BaSe2Te (P4mm, no. 99) (+2% biaxial strain in the (001) plane) was studied in LAK, where its cell volume per atom equals 34.3 Å³/atom.
Within r²SCAN+D3(BJ)-ATM, Au4SnGe3As4 (P1) is found to have a formation enthalpy of -0.09 eV/atom.
Within DFT-PBEsol, CGeSn (F222, no. 22) is found to have an electronic density of states near the Fermi level (within about 0.4 eV) of 0.368 states/eV per atom and a highest Gamma-point phonon wavenumber of the calculated cell of 640.9 cm⁻¹.
potassium azide (KN3) (R-3m, no. 166) (+2.25% shear strain between [1-100] and [11-20]) was studied in HSE06+BSE, where its binding energy of the lowest zero-momentum exciton equals 4.081 eV and its energy of the lowest optically active exciton equals 4.500 eV.
CsF6LiZn (P312, no. 149) (+3% shear strain between [11-20] and [1-100]) was studied in DFT-PBEsol, where its lowest optical-branch frequency at the BZ center (negative for an imaginary mode) equals 60.24 cm⁻¹.
Within PET-MAD-S 1.6 (machine-learned potential), CdSe (Fm-3m) (-1% biaxial strain in the (001) plane) is found to have a strain energy of 1.830 meV per atom and a half-trace of the in-plane stress tensor (compression negative) of -1.307 GPa.
Within SevenNet-0 (machine-learned potential), GaSiTi (Cmcm, no. 63) (-2.4% biaxial strain in the (001) plane) is found to have a lowest optical-branch frequency at the BZ center (negative for an imaginary mode) of 62.90 cm⁻¹.
AuBa2P (Fm-3m, no. 225) was studied in DFT-HSE06, where its calculated band gap E_g equals 1.05 eV.
Within SCAN+rVV10, sulfur (S) (Cmcm, no. 63) (at 6 GPa) is found to have a cell volume per atom of 19.6 Å³/atom. In the lab, S (Fddd) at ambient pressure shows a volume of 26.15 Å³/atom (293 K, diffraction).
Within r²SCAN+D4, InGaNAs (R3m) (-2% biaxial strain in the (0001) plane) (remark: doubtful) is found to have a strain energy of 8.788 meV per atom.
AlAs3GaIn (P3m1, no. 156) (+3% uniaxial strain along [0001], other dimensions held) was studied in TASK, where its calculated band gap E_g equals 0.99 eV.
Within DFT-PBEsol, AuCuIn2O4 (P-6m2, no. 187) (at 4 GPa) is found to have a lowest optical-branch frequency at the BZ center (negative for an imaginary mode) of 30.99 cm⁻¹.
CsPbSbBr6 (P312) was studied in PBEsol+D3(BJ) (remark: doubtful: it includes the strain energy of another functional's geometry), where its formation enthalpy equals -1.19 eV/atom.
BiO4Y (P2/c, no. 13) was studied in DFT-r2SCAN (remark: without LO-TO splitting), where its highest optical phonon frequency at Γ equals 635 cm⁻¹.
P2Sn2Te5 (P-3m1, no. 164) was studied in rVV10, where its cell volume per atom equals 29.8 Å³/atom.
Mo2AlC (R-3m) was studied in DFT-PBEsol, where its c44 equals -10.89 GPa.
ordered In0.8Al0.2P0.6Sb0.4 (Imm2, no. 44) was studied in DFT-PBEsol, where its cell volume per atom equals 27.7 Å³/atom.
Within DFT-r2SCAN, Br5CdClRbSb (P1, no. 1) is found to have an average nearest-neighbor distance around Br (CN = 2) of 2.806 Å.
Within optB86b-vdW, ordered Sc0.5In0.25Al0.25N (R-3m, no. 166) is found to have a harmonic mean of the directional hole effective masses of 0.639 m0.
half-Heusler BiCuMg (at 3 GPa) was studied in DFT-r2SCAN (remark: without LO-TO splitting), where its highest optical phonon frequency at Γ equals 209 cm⁻¹.
NbW3 (Fm-3m, no. 225) was studied in DFT-r2SCAN, where its c44 equals 109.9 GPa, its Poisson's ratio from the Hill-averaged bulk and shear moduli equals 0.307, its v_L (polycrystal) equals 5.247 km s⁻¹, its shear sound speed (polycrystalline) equals 2.767 km s⁻¹ and its Θ_D (elastic) equals 362.9 K.
Within DFT-HSE06, PdV2 (Fd-3m, no. 227) (remark: doubtful: it includes the strain energy of another functional's geometry) is found to have a formation enthalpy of -0.15 eV/atom.
BeCd3S4 (I-42m, no. 121) was studied in vdW-DF3-opt1, where its calculated minimum vertical band gap equals 1.540 eV.
Within DFT-PBEsol, AgAu4In (C2/m, no. 12) (-1.6% uniaxial strain along [001]) (remark: without LO-TO splitting) is found to have a highest optical phonon frequency at Γ of 164 cm⁻¹.